DFT results

FeSb (P63/mmc), no spin by r2SCAN -> density of electronic states g(E) within roughly 0.4 eV on either side of the Fermi level 1.220 states/eV per atom
ScN (P-6m2) by PBEsol -> atomic volume 11.5 Å³/atom [experiment: ScN (Fm-3m): volume = 11.39 Å³/atom (diffraction)]
ordered GaTe0.25Se0.75 (P3m1), under uniaxial strain of +2.4% in the [11-20] direction by r2SCAN+rVV10 -> lowest Γ-point phonon frequency excluding acoustic modes (imaginary reported as negative) 28.70 1/cm
WAs2 (C2/m), on the lattice of NbAs2 by r2SCAN -> average nearest-neighbor distance 2.611 Å, average distance from the W site to its 11 nearest neighbors 2.858 Å
PbCaZr2O6 (I-42m) by MS2 -> directional harmonic mean hole mass ⟨1/m_h*⟩⁻¹ 1.172 m_0
ScTaPb2Ge2 (C2) by LDA -> density of electronic states g(E) within roughly 0.2 eV on either side of the Fermi level 0.460 states/eV per atom
InB5N3As3 (Cm) by PBEsol -> ΔH_f -0.19 eV atom⁻¹
D022 TiAl3 (I4/mmm) by r2SCAN -> atomic volume 15.6 Å³/atom